When ordered Ge$_{0.5}$Si$_{0.5}$C [P$\bar{6}$m2] ([11$\bar{2}$0], [0001] shear strain component = +1.5%) is calculated with r2SCAN+rVV10, the calculated minimum direct band gap is 1.856 eV. We ran HSE06@PBE on K1 S2 Y1 [R$\bar{3}$m] (biaxially strained by -0.75% in the (0001) plane) and found that its calculated minimum direct band gap is 4.055 eV. We ran PBE0 on Al1 In2 Sb3 [P3m1] and found that its calculated minimum direct band gap is 1.408 eV. Measurements on unstrained ZnSe (cubic, F-43m) find a band gap of 2.8 eV. When zinc-blende ZnSe [F$\bar{4}$3m] (biaxially strained by -2.4% in the (001) plane) is calculated with HSE06@PBE, the calculated minimum direct band gap is 2.405 eV. We ran GW (G₀W₀@LDA) on marcasite FeS$_{2}$ (at 15 GPa) and found that its calculated minimum direct band gap is 1.369 eV. When ordered Cd$_{0.5}$Zn$_{0.5}$S [P$\bar{4}$m2] is calculated with HSE06@PBE, the calculated minimum direct band gap is 2.526 eV. We ran HSE06@PBE on K1 Li1 Te1 [P4/nmm] and found that its calculated minimum direct band gap is 3.333 eV. We ran GW (G₀W₀@PBE) on ordered Mg$_{0.5}$Hg$_{0.5}$S [P$\bar{4}$m2] and found that its calculated minimum direct band gap is 1.982 eV. We ran PBEsol0 on Ge3Si [P3m1] and found that its calculated minimum direct band gap is 1.197 eV. We ran HSE06 on ordered Ge$_{0.25}$Si$_{0.75}$ [P3m1] (biaxially strained by +0.8% in the (0001) plane) and found that its calculated minimum direct band gap is 1.302 eV. We ran HSE06@PBE on smithsonite (ZnCO$_{3}$) and found that its calculated minimum direct band gap is 6.853 eV. Measurements on BaS (Fm-3m) find a smallest direct gap of 3.94 eV (NaCl type, single crystal, 2 K, direct gap at X point). When rock-salt BaS [Fm-3m] is calculated with GW (G₀W₀@LDA), the calculated minimum direct band gap is 3.702 eV. In experiments on B (amorphous), the smallest direct gap is 1.38 eV (film, from spectral dependence of imaginary permittivity, optical constants). We ran HSE06@PBE on alpha-rhombohedral B (biaxially strained by -2.4% in the (10$\bar{1}$0) plane) and found that its calculated minimum direct band gap is 2.267 eV. When delafossite CuAlO2 [R-3m] is calculated with PBE, the calculated minimum direct band gap is 2.645 eV. Experimentally, NaBr (Fm-3m) at ambient pressure has a band gap of 7.1 eV. When rock-salt NaBr [Fm$\bar{3}$m] (at 4 GPa) is calculated with GW (G₀W₀@PBE), the calculated minimum direct band gap is 7.050 eV. Experiment gives unstrained SnO2 (P42/mnm) a band gap of 3.6 eV (bulk). We ran mBJ on rutile SnO$_{2}$ [P4$_{2}$/mnm] (biaxially strained by +0.75% in the (001) plane) and found that its calculated minimum direct band gap is 2.801 eV.